Computed values

r²SCAN run on AlCuTi2 in Pmmm, no. 47, -1.5% biaxial strain in the (001) plane finished: volume per atom = 14.8 A^3/atom
r²SCAN+D3(BJ) run on C24H18N6 in P-1, no. 2, +2.4% biaxial strain in the (010) plane finished: volume per atom = 9.9 A^3/atom [lab value: unstrained C24H18N6 (P-1): volume 10.20 Å³/atom (298 K, diffraction)]